Calculations on OsRuP4 in P21/c with DFT (PBE) (remark: doubtful: it includes the strain energy of another functional's geometry) yield a ΔE_mix vs. Pnnm RuP2 and Pnnm OsP2 of -1.885 meV per atom.
Calculations on ordered CuGa0.5Al0.5O2 in Pnnm with DFT (PBE) yield a calculated band gap of 1.32 eV. Measurements on CuGa0.5Al0.5O2 (alloy, R-3m) find a band gap of 2.84 eV (optical absorption).
With DFT (PBEsol), we obtain for rutile tungsten dioxide a lattice parameter a of 4.965 angstrom, a length of lattice vector c of 2.673 angstrom, a ρ of 10.88 g/cc, a ⟨d_NN⟩ of 1.968 angstrom and a min. internuclear distance of 1.968 angstrom. Experimentally, WO2 (monoclinic, P21/c) has a density of 10.8 g/cm³ (298 K).
Calculations on Y3Sc4N7 in R3m with DFT (PBEsol) (remark: doubtful: it relaxed to a cell whose proportions differ from the given one's by over 8%) yield a calculated occupied-unoccupied gap of 0.000 eV.
With PBE+U, we obtain for CdFeO2 in I4_122 (remark: doubtful: it includes the strain energy of another functional's geometry) a ΔE_mix vs. P42/mmc FeO and P42/mmc CdO of -77.60 meV per atom.
With DFT (PBE), we obtain for RuCuAl4 in I422 a volume of 15.5 Å³ per atom.
Calculations on neutral interstitial N in ordered Ge1.5Si1.5N4 in R3 (28 atoms per supercell, pure elements as reference) with MACE-MPA-0 (machine-learned potential) yield a defect formation energy of 3.15 eV.
Calculations on Sb on the Ge site in ordered TiSi0.75Ge0.25 in Fmmm (substitution level 1/4) with vdW-DF-cx (remark: doubtful: it includes the strain energy of another functional's geometry) yield a substitutional energy of 1.05 eV.
Calculations on ordered Sn0.2Si0.3Ge0.5 in C2 with MACE-MPA-0 (machine-learned potential) yield a shear modulus (VRH average) of 28.79 GPa and a Hill Young's modulus E_H of 74.69 GPa.
Calculations on CsRbTeBr6 in F-43m with DFT (PBEsol) yield a reciprocal of the direction-averaged inverse hole effective mass of 1.938 m_0, a shear modulus (VRH average) of 7.08 GPa, a Hill Young's modulus E_H of 18.03 GPa, a highest Gamma-point phonon wavenumber of the calculated cell of 204.5 cm⁻¹, a ΔE_mix vs. Fm-3m Rb2TeBr6 and Fm-3m Cs2TeBr6 of 0.564 meV per atom and a Voigt-Reuss-Hill Poisson ratio ν_VRH of 0.274.
With AM05, we obtain for Sb on the Cd site (site 1 of 4) in Cd6SSe5 in R3 (substitution level 1/12) (remark: doubtful) a total spin moment m_s of the cell of 0.482 μB and a maximum site-projected spin moment of 0.122 μB.
With WC, we obtain for LaSc2S3 in Immm (remark: doubtful: it includes the strain energy of another functional's geometry) a ΔE_mix vs. Fm-3m LaS and Fm-3m ScS of 83.88 meV per atom.
Calculations on the (100) surface plane of WP2 (tungsten diphosphide) in C2/m (3.7 Å slab) with DFT (PBEsol) yield a specific surface energy of 1.76 J m⁻².
With DFT (PBEsol), we obtain for LuZr(010) in Cm (8.2 Å slab) a specific surface energy of 1.48 J m⁻².
Calculations on NiIr in P4/mmm with DFT (PBEsol) yield a ρ × λ parallel to the c axis of 5.274 10⁻¹⁶ Ω m².
With DFT (PBEsol), we obtain for Ni substituting for Au in LiAuF6 in R-3 (1 in 4) a total spin moment m_s of the cell of 1 μB and a maximum site-projected spin moment of 0.381 μB.
Calculations on β-aluminum fluoride with SevenNet-l3i5 (machine-learned potential) yield a ΔE_f of -3.59 eV/atom. Measurements on AlF3 (R-3c) find a formation enthalpy of -360.8 kcal/mol (298 K).
Calculations on the (001) surface plane of LaTaO4 (lanthanum tantalate) in C2/m (14.2 Å slab) with DFT (PBE) yield a specific surface energy of 0.91 J m⁻².
Calculations on ordered LiTa0.5Nb0.5O3 in R-3 with DFT (PBE) yield a second-order elastic constant C33 of 275.8 GPa, a second-order elastic constant C44 of 110.3 GPa, a Voigt-Reuss-Hill Poisson ratio ν_VRH of 0.220, an aggregate compressional wave velocity V_P of 6.826 km s⁻¹, a transverse sound velocity v_t of the polycrystalline aggregate of 4.088 km s⁻¹ and a Debye characteristic temperature from elastic data of 608.4 K.
Calculations on a neutral Te vacancy in Mg2STe in P3m1 (36-atom cell) with DFT (r2SCAN) yield an average displacement of first-nearest-neighbor atoms away from the defect site of -0.158 angstrom and a maximum atomic displacement in the host lattice of 0.879 angstrom.
Calculations on a (001) surface slab of RhCo (approximately 8 Å in thickness, {10-11}-oriented in the parent hexagonal frame, nickel in place of the outermost cobalt) with DFT (PBEsol) yield a work function φ of 4.96 eV.
With DFT (PBE), we obtain for rock-salt indium nitride(001) (4.6 Å slab) an electronic density of states near the Fermi level (within about 0.2 eV) of 0.103 states/eV per atom.
Calculations on epsilon-indium sulfide(0001) (11.7 Å slab) with PET-OMAD-S+D3(BJ) (machine-learned potential) yield a specific surface energy of 0.42 J m⁻².
Calculations on a sheet of BiSbTe3 in R3m (1 layer) with PBE+D3(BJ) yield an EA of 4.27 eV.
With rev-vdW-DF2, we obtain for an ultrathin sheet of SnSb2Te4 in R-3m (2L) (remark: doubtful) a cleavage energy E_cl of 0.38 J m⁻².
Calculations on an ultrathin sheet of WSSe in R3m (2L) with WC yield a calculated E_g (direct) of 1.384 eV. In the lab, WSSe (alloy, P63/mmc) shows an optical gap of 1.77 eV (1 layer, micro-photoluminescence peak).
With DFT (r2SCAN), we obtain for a (100) surface slab of SiO2 (silica) (thickness ≈ 8 Å) an EA of 3.66 eV.
Calculations on an ultrathin sheet of CdCl2-type cadmium bromide in R-3m (3L) with DFT (LDA) yield a cleavage energy E_cl of 0.12 J m⁻².
With HSE06@PBE, we obtain for zinc-blende gallium arsenide(110) (18.3 Å slab) an E_vac − E_VBM of 5.25 eV. Experimentally, it has an ionisation energy of 5.47 eV (single crystal, (110) face, cleaved surface, photoelectric yield spectra).
Calculations on an ultrathin sheet of NbS2 (niobium disulfide) with DFT (r2SCAN) (remark: doubtful) yield an electronic density of states near the Fermi level (within about 0.4 eV) of 0.666 states/eV per atom.
Calculations on the (100) surface of BaCu2PAs in I4mm (8.2 Å film) with WC yield a work function φ of 4.04 eV.
Calculations on Hf3CN2 in P-3m1 with PET-OMat-S (machine-learned potential) (remark: without LO-TO splitting) yield a highest-frequency Γ mode without LO–TO splitting of 606 cm⁻¹.